- tetragonal Sc₂MgIr₂Sb₂ (I-42d): r²SCAN energy of formation -0.84 eV per atom
- MgAuGa (P4/nmm), (111) surface: r²SCAN work function 4.17 eV
- (BF3)(SOF2)(CF4)2 (P1), (1-10) surface: r²SCAN+D4 surface energy 0.06 J/m²
- monoclinic TlGaAlI₃ (013) (P2₁/m): r²SCAN+rVV10 surface energy 0.21 J/m²
- tetragonal Sc₅As₄Se (I4/m): r²SCAN shear modulus 63 GPa, Young's modulus 155 GPa
- monoclinic ReO₃F (P2/c): r²SCAN+rVV10 net moment 0.00 μB per atom
- tetragonal Co₁₇Al₁₅ (P4/mmm): r²SCAN shear modulus 117 GPa, Young's modulus 289 GPa
- tetragonal LuFeCoSi₂ (I-4m2): r²SCAN energy of formation -0.64 eV per atom
- monoclinic TmCr₆GaGe₅ (Pm), double counting: fixed, bands: r2scan, kelvin: 600: r²SCAN+DMFT at 600 K with a fixed double counting (remark: with mostly assumed scattering) paramagnet's electronic thermal conductivity at 600 K by DMFT 13.1 W/(m K)
- hexagonal BaAgP (11-24) (P6₃/mmc): r²SCAN+rVV10 surface energy 0.86 J/m²
- LaWN3 (R3c): r²SCANh electronic permittivity 10.36, lowest optical vibration at Γ 86 cm⁻¹, highest vibration at Γ, with the longitudinal shift 1005 cm⁻¹
- cubic (NO)(PF₆) (I2₁3): r²SCAN+rVV10 density 2.80 g/cm³, cohesive energy 3.97 eV/atom
- LiNbO3-type ZnTiO₃: HSE06, on the structure from r²SCANh, of the electrons alone, at long wavelengths refractive index in HSE06 2.227, birefringence in HSE06 0.128
- triclinic In₂Ga₂TeSe₃Cl₄ (P1): HSE theoretical band gap 3.12 eV
- monoclinic Sc₂HfS₅ (C2/m): r²SCAN+rVV10 net moment 0.00 μB per atom
- monoclinic TlV₃O₉ (C2/m): r²SCAN+rVV10 density 5.32 g/cm³, cohesive energy 5.47 eV/atom
- SbSe2 (C2/m), (010) surface: r²SCAN+rVV10 surface energy 0.35 J/m²
- orthorhombic Na₂AlTaO₅ (Pnma): r²SCAN theoretical band gap 3.04 eV
- monoclinic MgAl₂Zr₇N₁₁ (Cm): r²SCAN, for the best-conducting or the mean polarisation (remark: above a zero of ε1 at 1.68 eV that is too damped to count) energy of the lowest plasmon for the best-conducting or the mean polarisation 15.81 eV
- orthorhombic Fe₂Pd₆Cu (100) (Fmmm): r²SCAN surface energy 1.78 J/m²
- triclinic Tl₂PtAs₄Se₈ (012) (P-1): r²SCAN+rVV10 surface energy 0.21 J/m²
- monoclinic BaN₂ (C2/c): r²SCAN volume 18.6 Å³ per atom [measured: volume = 18.37 Å³/atom (295 K, diffraction)]
- PKU-5 (Al4B6O15): r²SCAN mean linear thermal expansion at 300 K in the full quasi-harmonic approximation by r2SCAN 4.1 10⁻⁶/K, share of the positive part of the expansion at 300 K that modes with a negative Grüneisen parameter cancel, by r2SCAN 1 %
- tetragonal GeSi₃C₄ (I-42m): DD-r²SCANH with spin-orbit coupling excess of the least direct gap over the band gap by DD-r2SCANH 0.05 eV